Simulation summary

InHfN2F (space group P-6m2, No. 187) by PET-MAD-S 1.6 (machine-learned potential) → lowest zone-centre optic mode frequency (negative when imaginary) -108.4 cm-1
zinc-blende CdTe (space group F-43m, No. 216) by DFT (PBE) → lattice constant a 6.619 Å, ρ_calc 5.496 g/cm^3, mean nearest-neighbor separation 2.866 Å; vs expt.: a = 6.482 Å (zinc blende), density = 5.85 g/cm³ (polycrystal, hot-pressed)
Ru2FeV (space group Fm-3m), on the lattice of Ru2FeSn by r2SCAN meta-GGA → magnetic moment per atom 1.18 μ_B/atom
TiNbRu2 (space group P4/mmm, No. 123), -2.25% uniaxial strain along [110], other dimensions held by DFT (PBEsol) → mean nearest-neighbor separation 2.609 Å, shortest Nb–neighbor distance in the first coordination shell 2.694 Å, distance from Nb to its farthest first-shell neighbor 3.155 Å
Ti2SiTe6 (space group C2/m, No. 12), +2% biaxial strain in the (001) plane, other dimensions held by PBE+D3(BJ) → N(E) within ~0.2 eV of EF 0.466 states/eV per atom, half-trace of the in-plane stress tensor (compression negative) 2.077 GPa
ZrSnS2Se2, nanosheet by HSE03 → calculated direct band gap 1.456 eV
AlB2N3 (space group Cmcm, No. 63) by rev-vdW-DF2 → cell volume per atom 10.5 A^3/atom
Ge3Si13 (space group Cm) by DFT (PBE) → cell volume per atom 21.1 A^3/atom
tetragonal HfO2 by optB88-vdW → cell volume per atom 11.1 A^3/atom; vs expt.: HfO2 (P21/c): volume = 11.53 Å³/atom (diffraction)
BiSbSe3 (space group P21/m) by optB88-vdW → incompressibility 32 GPa
AlV3O6 (space group R3, No. 146), -1.2% uniaxial strain along [0001] by DFT (PBE) → N(E) within ~0.2 eV of EF 0.716 states/eV per atom, spin polarization near the Fermi level 99.73 %, maximum site-projected spin moment 1.876 μ_B, strain energy per atom 1.138 meV/atom, σ_uniaxial (tensile > 0) -2.712 GPa
cubic CsPbBr3 (space group Pm-3m, No. 221) by DFT (PBEsol) → lattice constant a 5.866 Å, ρ_calc 4.770 g/cm^3, mean nearest-neighbor separation 3.176 Å, shortest Br–neighbor distance in the first coordination shell 2.933 Å, distance from Br to its farthest first-shell neighbor 2.933 Å; vs expt.: a = 5.874 Å (cubic perovskite); CsPbBr3 (orthorhombic, Pnma): density = 4.86 g/cm³